[r2SCAN] VS (space group P63/mmc), interstitial Co: interstitial cobalt binding energy = -3.34 eV, relaxation volume Ω_rel of an interstitial cobalt atom = 3.5 Å^3, change in total magnetic moment of the cell on adding one Co atom = 1 μ_B
[HSE06] monoclinic LiVO3 (space group C2/c): calculated lowest direct bandgap = 4.74 eV; vs measured: band gap = 3.1 eV (powder, 295 K, diffuse reflectance)
[r2SCAN+U] strontium manganese oxide Sr7Mn4O15 (space group P2_1/c): ΔHf = -2.7 eV per atom
[r2SCAN+U] BaCd2V2O8 (space group I41/acd): elastic shear modulus = 28 GPa, Young's modulus (Y) = 76 GPa
[HSE06+D3] Cu2ZnSiSe3S (space group Cm): calculated lowest direct bandgap = 1.96 eV, calculated fundamental gap including spin–orbit effects = 1.93 eV, ρ = 5.15 g/cm3, energy above the lowest-energy combination of other phases = 10 meV atom⁻¹
[r2SCAN] hafnium zirconium nitride Hf5Zr3N2 (space group Ibam), (021) surface (remark: on (021), O nearest to Hf and Zr, H to Hf): dissociation barrier of adsorbed H2O (r2SCAN) = 0.00 eV, transition-state energy ETS for dissociative adsorption of H2O (r²SCAN) = -0.838 eV
[PBE0] FeIn8(PF6)7F6 (space group P1) (remark: the magnetic order is undecided): net spin moment = 0.1 Bohr magnetons per atom
[r2SCAN+rVV10] hafnium telluride Hf3Te2 (space group P-3m1): ρ = 10.35 g/cm3, energy above the lowest-energy combination of other phases = 442 meV atom⁻¹, cohesive energy (E_coh) = 5.28 eV per atom, electronic density of states at the Fermi level N(EF) = 0.89 per eV per atom